Simulation summary

VS2 (Pbcn) | MACE-MPA-0 (machine-learned potential) | energy of formation -0.7 eV/atom
FeMn (Pm-3m) | PBE | density 8.285 g/cm³ | mean distance to the nearest neighbour 2.434 Å | lattice constant a 2.811 Å | mean distance from the Fe site to its 8 nearest neighbours 2.434 Å
Zn4SnSiO8 (I-4) | MACE-MPA-0 (machine-learned potential) | energy of formation -1.8 eV/atom
YMnFe2Al9 (C2/m) | PBE | volume 15 Å³/atom
SnHfS4 (Cmmm) | PBEsol | energy of formation -0.9 eV/atom
Ag2ZnHgAs2S6 (P1) | PBEsol (remark: doubtful) | hole mass (harmonic mean over directions) 0.663 m_e
Sc3In3GaN7 (R3m), +1.5% biaxial strain parallel to (0001) | PET-OMAD-S (machine-learned potential) | energy relative to the unstrained cell 6.795 meV/atom | mean in-plane stress, positive in tension 6.121 GPa
ordered Mg0.375Zn0.625O (P3m1) | HSE06@PBE | computed band gap 3.1 eV
ordered CsTa0.5Nb0.5O3 (Fm-3m) | PBE | shear modulus (Hill average) 114.3 GPa | Young's modulus (Hill average) 280.1 GPa | elastic constant C11 326.2 GPa | elastic constant C12 91.46 GPa | elastic constant C44 112.4 GPa
LiAgH2 (I41/amd) | PET-MAD-S 1.6 (machine-learned potential) (remark: doubtful: it relaxed to a cell whose proportions differ from the given one's by over 8%) | shear modulus (Hill average) 24.04 GPa | Young's modulus (Hill average) 61.77 GPa | elastic constant C11 99.25 GPa | elastic constant C12 37.66 GPa | elastic constant C13 36.93 GPa | elastic constant C33 45.67 GPa
Nb3WS4Se4, ultrathin sheet | PBE | density of states within about 0.2 eV of the Fermi level 0.598 states/eV per atom
GaAlBP3 (P3m1) | PBEsol0 | computed band gap 2.2 eV
YGa2AlN4 (Pm), -0.8% biaxial strain in the (001) plane | LDA | longest distance from Y to its first shell of neighbours 2.271 Å | strain normal to the (001) plane 0.717 %
wurtzite CdS (P63mc), +2% uniaxial strain along [11-20], other dimensions held | PBEsol (remark: doubtful) | mean electronic relative permittivity 6.329 | long-wavelength refractive index (mean over directions) 2.516; vs experiment: unstrained CdS (wurtzite, P63mc): electronic permittivity 5.31, refractive index 2.506 (at 589 nm, 293 K)
ordered Mg0.5Zn0.5O (P-4m2), [100], [001] shear strain component = +1.8% | HSE06@PBE | computed smallest direct gap 3.854 eV; vs experiment: Mg0.5Zn0.5O (alloy, P63mc): band gap 4.5 eV (film)
ZrI4 (P2/c), +2.4% axial strain in the [100] direction | PET-OMAD-S+D3(BJ) (machine-learned potential) | volume 36 Å³/atom